First-principles data

formula  space group  system  experiment  theory  remark  result
hexagonal diamond Si  P63/mmc  +1% biaxial strain in the (10-10) plane  unstrained Si (4-layer polytype, P63/mmc): highest zone-centre phonon 516 cm⁻¹ (powder, Raman at room temperature)  PBE  without LO-TO splitting  highest-frequency Γ mode without LO–TO splitting 493 1/cm
NbPtS$_{4}$  P2/m  -  -  PET-OMat-S (machine-learned potential)  doubtful: it includes the strain energy of another functional's geometry  formation energy per atom -0.52 eV atom⁻¹
GaAlSb2  P-4m2  -  -  WC  -  cell volume per atom 28.9 Å³/atom
2H-MoSe$_{2}$  P6$_{3}$/mmc  at 1 GPa  MoSe2 (2H, P63/mmc) at ambient pressure: band gap 1.1 eV (indirect, bulk)  LDA  -  calculated energy band gap 0.62 eV
LuNi$_{2}$Si$_{2}$  I4/mmm  -  -  r²SCAN  -  formation energy per atom -0.85 eV atom⁻¹
Ti$_{5}$CN$_{4}$  Immm  -  -  GFN1-xTB (tight binding)  -  cell volume per atom 9.3 Å³/atom
LiFeC$_{2}$O$_{6}$  R32  -1.5% uniaxial strain along [0001]  -  PET-OMat-S (machine-learned potential)  -  cell volume per atom 10.0 Å³/atom
CaTa$_{2}$O$_{6}$  P4$_{2}$/mnm  -  CaTa2O6 (phase not stated): band gap 4.0 eV  PBE  -  calculated energy band gap 2.61 eV
osarsite (OsAsS)  P2$_{1}$/c  -  optical gap 1.3 eV (298 K, approximate, diffuse reflectance)  PBEsol  -  calculated energy band gap 1.22 eV
PbSi$_{2}$C$_{2}$Sn  Imm2  -  -  PBEsol  doubtful: it includes the strain energy of another functional's geometry  formation energy per atom 0.24 eV atom⁻¹
SrGa$_{2}$  P6/mmm  -0.8% uniaxial strain along [1-100]  -  PBEsol  -  D(E) averaged from about 0.2 eV below to about 0.2 eV above E$_{F}$ 0.439 states/eV per atom; mean Fermi velocity ⟨v$_{F}$⟩ 5.622 10⁵ m/s; E(ε) − E(0) 0.565 meV atom⁻¹; applied uniaxial stress (σ > 0 for tension) -0.926 GPa
CdO  -  two-dimensional (2D) nanosheet, +1.2% biaxial strain in its plane  -  PBE  -  work function Φ 4.53 eV
Co$_{3}$Ag$_{3}$Al$_{2}$  Fmmm  -  -  r²SCAN  -  D(E) averaged from about 0.2 eV below to about 0.2 eV above E$_{F}$ 0.417 states/eV per atom; spin polarization ratio near the Fermi energy -21.15 %; largest local magnetic moment (spin contribution) 1.654 μ_B
PbMoO3  Pm-3m  on the lattice of PbBiO3  -  PBEsol  -  K$_{0}$ 51 GPa
ScGa$_{2}$Sb$_{3}$Te$_{9}$  -  two-dimensional (2D) nanosheet  -  PBEsol  -  formation energy per atom -0.26 eV atom⁻¹
Al$_{2}$TeSe  -  two-dimensional (2D) nanosheet  -  PBEsol+D3(BJ)  doubtful  ionization potential 5.10 eV
NbP  Fm$\bar{3}$m  -  -  PBEsol  -  formation energy per atom -0.69 eV atom⁻¹
ZrO$_{2}$  P4$_{2}$/nmc  -0.5% biaxial strain in the (001) plane  ZrO2 (tetragonal, P42/nmc): smallest direct gap 5.87 eV (film, nanostructure, 5 nm layers in Al2O3 nanolaminate, Al2O3 absorption subtracted, optical transmission and reflection)  HSE06@PBE  -  calculated minimum vertical band gap 6.229 eV
CaZrO2F2  R3m  -  -  PBEsol  -  cell volume per atom 12.2 Å³/atom
WVN$_{2}$  P3m1  +3.6% shear strain between [1-100] and [11-20]  -  PET-OMat-S (machine-learned potential)  -  E(ε) − E(0) 2.108 meV atom⁻¹; τ$_{shear}$ 1.829 GPa
CaC2-type BaO$_{2}$  -  -  volume 16.52 Å³/atom (diffraction)  PET-OMat-S (machine-learned potential)  -  cell volume per atom 17.3 Å³/atom
In2GeHfO7  Cm  +3% biaxial strain in the (001) plane  -  MACE-MPA-0 (machine-learned potential)  -  cell volume per atom 15.0 Å³/atom
MgZnSe$_{2}$  Cm  +2.4% uniaxial strain along [001]  -  PBEsol  -  cell volume per atom 24.4 Å³/atom
TaV3O8  Cmmm  +1.6% biaxial strain in the (100) plane  -  PBE  doubtful: the average over energy may be far from the value at the Fermi level itself, and can even change the other way  D(E) averaged from about 0.4 eV below to about 0.4 eV above E$_{F}$ 0.446 states/eV per atom; spin polarization ratio near the Fermi energy 98.87 %